Task: estimate the WC result for ZrSiN2O (Cc).
Answer: atomic volume 15.4 A^3/atom

Task: estimate the DFT-PBEsol result for GeNbCSn (P3m1).
Answer: atomic volume 18.2 A^3/atom

Task: estimate the EAM (force field) result for gold.
Answer: atomic volume 17.0 A^3/atom
Experiment gives it a volume of 16.88 Å³/atom (293 K, diffraction).

Q: What does PET-OMat-S (machine-learned potential) give for vanadium metal (Im-3m)?
A: The atomic volume is 13.4 A^3/atom.
When V (Im-3m) is measured, the volume is 13.86 Å³/atom (diffraction).

Task: estimate the PET-OMAD-S (machine-learned potential) result for K2PtC2 (P-3m1).
Answer: atomic volume 23.3 A^3/atom

Q: What does SevenNet-0 (machine-learned potential) give for ScRu3C (Pm-3m)?
A: The atomic volume is 13.6 A^3/atom.

Q: What does rSCAN give for WMoP2As2 (Cm)?
A: The atomic volume is 15.8 A^3/atom.

Q: What does DFT-PBEsol give for SnPbSi2CGe3 (Pmm2) (1 + 1 superlattice)?
A: The atomic volume is 22.1 A^3/atom.

Task: estimate the DFT (LDA) result for In2Ga2Sb3P (Cmm2) (1 + 1 superlattice).
Answer: atomic volume 28.2 A^3/atom

Q: What does PET-OMat-S (machine-learned potential) give for NbW2CrAsP (P4mm) (1 + 1 superlattice)?
A: The atomic volume is 15.1 A^3/atom.

Task: estimate the DFT-PBEsol result for Sc2InN3 (P3m1).
Answer: atomic volume 14.6 A^3/atom

Q: What does DFT-PBE give for AgCuPdSn (Pm)?
A: The atomic volume is 17.1 A^3/atom.

Task: estimate the DFT-PBEsol result for cubic perovskite barium metatitanate.
Answer: atomic volume 12.6 A^3/atom
Measurements on BaTiO3 (Pm-3m) find a volume of 12.87 Å³/atom (diffraction).

Task: estimate the PET-OMat-S (machine-learned potential) result for Nb2Mo4IrPt (Pm).
Answer: atomic volume 16.2 A^3/atom

Task: estimate the AM05 result for Pd3CoSe2Te2 (P3m1).
Answer: atomic volume 18.4 A^3/atom

Q: What does DFT-PBE give for Pb2SiGeC4 (P3m1) (1 + 1 superlattice)?
A: The atomic volume is 14.9 A^3/atom.

Q: What does DFT-PBEsol give for PtAg2Au2 (P2/c) (2 + 2 superlattice)?
A: The atomic volume is 16.3 A^3/atom.

Q: What does rigid-ion Morse (force field) give for TiSnO4 (Pmma) (2/2 superlattice)?
A: The atomic volume is 12.3 A^3/atom.

Task: estimate the DFT (r2SCAN) result for Rb2Li2SeS (P2_1/m) (4/4 superlattice).
Answer: atomic volume 25.0 A^3/atom

Task: estimate the MACE-MPA-0 (machine-learned potential) result for Pb3CdTe4 (C2/m).
Answer: atomic volume 33.6 A^3/atom

Task: estimate the PET-OMat-S (machine-learned potential) result for BAlSbAs (Pc) (2/2 superlattice).
Answer: atomic volume 21.2 A^3/atom

Task: estimate the DFT-PBE result for Li2CuAgF4 (P-6m2) (1/1 superlattice).
Answer: atomic volume 10.9 A^3/atom

Q: What does MACE-MPA-0 (machine-learned potential) give for CdHg2Zn3Se6 (Cm)?
A: The atomic volume is 27.1 A^3/atom.

Q: What does DFT-PBEsol give for Li2AgSb (F-43m)?
A: The atomic volume is 17.6 A^3/atom.
Measurements on Li2AgSb (F-43m) find a volume of 17.83 Å³/atom (diffraction).

Q: What does DFT-PBE give for wurtzite aluminium antimonide?
A: The atomic volume is 30.0 A^3/atom.
Experiment gives AlSb (F-43m) a volume of 28.86 Å³/atom (diffraction).

Q: What does SevenNet-0 (machine-learned potential) give for FeNiB2 (Pmc2_1)?
A: The atomic volume is 7.9 A^3/atom.

Task: estimate the GFN1-xTB (tight binding) result for diamond cubic Si (Fd-3m).
Answer: atomic volume 22.0 A^3/atom
In experiments on it, the volume is 20.02 Å³/atom (300 K, diffraction).

Task: estimate the DFT-PBEsol result for zinc-blende GaAs (F-43m).
Answer: atomic volume 22.7 A^3/atom
As measured, it has a volume of 22.59 Å³/atom (diffraction).

Task: estimate the PW91 result for aluminium.
Answer: atomic volume 16.6 A^3/atom
In the lab, it shows a volume of 16.60 Å³/atom (diffraction).

Task: estimate the MACE-MPA-0 (machine-learned potential) result for BaSrMg4Bi4 (P-3m1) (2 + 2 superlattice).
Answer: atomic volume 33.6 A^3/atom

Task: estimate the MACE-MPA-0 (machine-learned potential) result for InAlSbAs (P3m1) (1/1 superlattice).
Answer: atomic volume 29.4 A^3/atom

Q: What does DFT-PBE give for TiRuNiAl (P4mm)?
A: The atomic volume is 13.6 A^3/atom.